Calculated properties

- Bi2InSbTe6, sheet: PBEsol effective mass of electrons 0.32 mₑ
- trigonal PbGe2SnTe5 (P3m1, No. 156), at 2 GPa: rev-vdW-DF2 (remark: doubtful) electronic DOS in a window of about ±0.2 eV centered on the Fermi energy 0.484 states/eV per atom
- cubic ScNiBi (F-43m, No. 216), at the lattice parameters of ScNiSb: HSE06 maximum spin magnetic moment on a single atom 0.000 Bohr magnetons
- monoclinic GeSi2N4 (Pm, No. 6), uniaxial strain ∥ [001]: -2%: PBE effective mass of electrons 0.40 mₑ
- orthorhombic In2GaN3 (Imm2, No. 44): r2SCAN volume per atom 14.1 A^3/atom
- beta-CrPO4 (Cmcm), +3% biaxial strain in the (001) plane: MACE-MPA-0 (machine-learned potential) (remark: not the ground state) total energy per atom referenced to zero strain 16.66 meV atom⁻¹, mean in-plane stress σ∥ (positive = tensile) 7.971 GPa
- elemental silicon-I: SCAN volume per atom 20.0 A^3/atom [experiment: volume = 20.02 Å³/atom (300 K, diffraction)]
- NbVO4 (Cmmm): PBE electronic DOS in a window of about ±0.2 eV centered on the Fermi energy 0.558 states/eV per atom, near-EF spin polarization 84.37 %, maximum spin magnetic moment on a single atom 1.598 Bohr magnetons
- Pb2MgMoO6 (Fm-3m): MACE-MPA-0 (machine-learned potential) lowest zone-center optical phonon frequency (negative if imaginary) -140.7 cm^-1
- TiFe5Co6 (P2/m): LDA shortest Fe–neighbor distance in the first coordination shell 2.380 angstrom, maximum first-shell bond length around iron 2.848 angstrom
- monoclinic MnFe2Co (C2/m, No. 12), uniaxial strain ∥ [100]: -1.2%: PBE volume per atom 11.3 A^3/atom
- monoclinic Sn2C3Si3 (Cm, No. 8), uniaxial strain ∥ [001]: +0.75%: SCAN computed bandgap 0.00 eV
- monoclinic TiNb2N3 (C2/m, No. 12): PBE electronic DOS in a window of about ±0.4 eV centered on the Fermi energy 0.439 states/eV per atom, polycrystalline shear modulus in the Voigt-Reuss-Hill approximation 154.9 GPa, VRH Young's modulus 395.7 GPa
- Sr2RuSnO6 (I4/m), +2.4% uniaxial strain along [100]: PBE (remark: not the ground state) computed bandgap 0.00 eV
- cubic cesium lead trifluoride, -2% isotropic strain within the (001) plane: LDA (remark: without LO-TO splitting) ω_max(Γ) 307 cm^-1
- hexagonal WNb2CN2 (P-6m2, No. 187): SCAN (remark: doubtful: it includes the strain energy of another functional's geometry) ΔHf -0.71 eV/atom
- trigonal Zn6SeS2Te3 (P31m, No. 157): PBE+rVV10L ΔHf -0.54 eV/atom
- orthorhombic Mg2FeV2O8 (Cmce, No. 64): r2SCAN magnetic moment 0.31 μB per atom
- cubic Ba2SrIrO6 (Fm-3m, No. 225): LDA (remark: not the ground state) computed bandgap 0.00 eV
- monoclinic Cs6ZnSnTe6 (Cm, No. 8): PBEsol density 4.376 g/cm3, ⟨dNN⟩ 3.113 angstrom, cell parameter a 10.14 angstrom, b-axis lattice constant 15.00 angstrom, c 8.941 angstrom, interaxial angle β in the conventional cell 102.8 °
- rhombohedral KLaTe2 (R-3m, No. 166), uniaxial strain ∥ [1-100]: -1%: PBEsol lowest zone-center optical phonon frequency (negative if imaginary) 88.33 cm^-1
- rhombohedral InGaS2 (R3m, No. 160), at the lattice parameters of InGaSe2: PBE+D3(BJ) lowest zone-center optical phonon frequency (negative if imaginary) 54.65 cm^-1
- orthorhombic In2SiO5 (Pnma, No. 62): rSCAN effective mass of electrons 0.32 mₑ
- trigonal In2PAs (P3m1, No. 156): PBE (remark: without LO-TO splitting) ω_max(Γ) 288 cm^-1